Simulation summary

crystal	space group	system	method	V/N [Å^3/atom]	measured
Cs₂H₉Mg₃Rb	R3̄m	-	LC-ωPBE	16.0	-
Au₄Ga₂La₅Y	I4mm	-	PET-OMat-S (machine-learned potential)	26.4	-
ordered In₀.₇₅Ga₀.₂₅Se₀.₇₅S₀.₂₅	Cm	-	HSE06+D3(BJ)	26.3	-
CMgN₂	R3̄m	-	PET-MAD-S 1.6 (machine-learned potential)	10.9	-
LuN₃Zr₂	I4/mmm	-	MACE-MPA-0 (machine-learned potential)	12.4	-
calcite-type CMgO₃	-	-3% axial strain in the [11̄00] direction	PBEsol	9.2	unstrained CMgO3 (R-3c): volume 9.31 Å³/atom (diffraction)
OSiTi₂	R3m	-	LDA+U	12.3	-
CaCdCu₄O₆	Pmm2	+1.5% biaxial strain parallel to (100)	r2SCAN	12.2	-
Ga₃P₂Sb	Cm	-	HSE06	23.0	-
Ba₂HfS₄	I4/mmm	-	r2SCAN	27.5	-
Cu₄Ti₃	I4/mmm	-2% biaxial strain parallel to (001)	PBEsol	13.2	unstrained Cu4Ti3 (I4/mmm): volume 13.86 Å³/atom (diffraction)
MgTe₇Zn₆	R3m	-	r2SCAN	29.3	-
Ti3Ir2ZnGa2Al	Amm2	-	PBEsol	14.8	-
CaNb₂O₅	Pmmn	-	r2SCAN	13.7	-
δ-Al₃Pd₂	-	-1% biaxial strain parallel to (112̄0)	EAM (force field)	18.3	-
ordered InP₀.₈Sb₀.₂	I4̄m2	-	PBEsol+D3(BJ)	26.8	-
Pt₅Ta	C2/m	-	EAM (force field)	15.5	-
alpha-ThSi2-type LaSi₂	-	-	HSE06	21.7	-
CaSnZn	P6₃mc	under 0.5 GPa pressure	LDA	21.7	CaSnZn (P63mc) at ambient pressure: volume 23.86 Å³/atom (diffraction)
Al₃As₂BP₂	Fmm2	-	HISS	18.9	-
Ta	Im3̄m	-1% biaxial strain parallel to (111)	LDA	17.0	unstrained Ta (Im-3m): volume 18.06 Å³/atom (diffraction)
NbMoN	P4/nmm	-1% biaxial strain in the (001) plane	BLYP	12.9	-
ordered Ba₀.₅Ca₀.₅Y₂O₄	F4̄3m	-	PBEsol	16.4	-
C54 TiGe2	Fddd	-2% biaxial strain in the (100) plane	HSE06	15.2	unstrained TiGe2 (Fddd): volume 15.97 Å³/atom (diffraction)
AsCaCdH	P6₃mc	-	PBEsol	19.6	-
ordered ZnYCuAs₁.₅P₀.₅	Cm	+1% biaxial strain parallel to (001)	PET-OMAD-S (machine-learned potential)	18.6	-
HfNbPdTi	Cmm2	-	PET-OMat-S (machine-learned potential)	17.9	-
ScTe	P6₃/mmc	-	r2SCAN	25.4	volume 24.71 Å³/atom (293 K, diffraction)
LaPtNiSn	R3m	-	r2SCAN	21.6	-
CoNi₇	Fm3̄m	-	r2SCAN	10.6	-
ordered Cs₀.₅Rb₀.₅Te₀.₅Se₀.₅	P3m1	-	N12-SX	47.1	-
Al7P6Sb	R3m	-	PBEsol	21.5	-